Simulation summary

Q: What does PBE give for Fe₂BaP₂O₈ in P1̄ (uniaxial strain ε = +2.4% along [010]) (remark: doubtful: the gap is so narrow that the bands may be crossed or inverted)?
A: The computed E_g is 0.1 eV.
As measured, unstrained Fe2BaP2O8 (R-3) has an optical gap of 1.5 eV (optical spectroscopy).

Q: What does HSEsol give for a 2D sheet of SnSSe?
A: The EA is 5.1 eV.

Q: What does r2SCAN+rVV10 give for demicheleite-(Br) (bismuth sulfobromide) in Pnma (uniaxial strain ∥ [010]: +3.6%, transverse dimensions constant) (remark: doubtful)?
A: The hole effective mass m_h* harmonically averaged over directions is 1.188 m₀.

Task: estimate the PBEsol+D3 result for GaAlSb2 in P3m1.
Answer: c33 119.5 GPa, c44 23.64 GPa, Hill-averaged Poisson ratio 0.270, H_V (empirical estimate) 4.523 GPa, longitudinal wave speed c_L in a polycrystal 4.412 km/s and aggregate shear-wave velocity V_S 2.475 km/s
When Al0.5Ga0.5Sb (alloy, F-43m) is measured, the Knoop hardness is 335 kgf/mm² (polycrystal).

Task: estimate the PBEsol result for AcCl₃ (actinium chloride) in P6₃/m (with the lattice vectors of AcBr₃) (remark: without LO-TO splitting).
Answer: ω_max(Γ) 212 1/cm

Task: estimate the PET-MAD-S 1.6+D3(BJ) (machine-learned potential) result for W4SSe7 in P3m1 (+2.4% uniaxial strain along [1-100]).
Answer: strain energy E_s 6.771 meV atom⁻¹ and uniaxial stress (tension positive) 4.322 GPa

Q: What does PBEsol give for ordered W₅Ge₀.₅Si₂.₅ in Fmm2 (uniaxial strain ε = +3.6% along [010])?
A: The N(E) within ~0.4 eV of E_F is 0.562 states/eV per atom, the strain energy E_s is 20.41 meV atom⁻¹ and the uniaxial stress (tension positive) is 12.32 GPa.

Q: What does LDA give for a 2D sheet of MnPTe₃ (-1.5% in-plane biaxial strain)?
A: The magnetic moment is 0.3 μB/atom.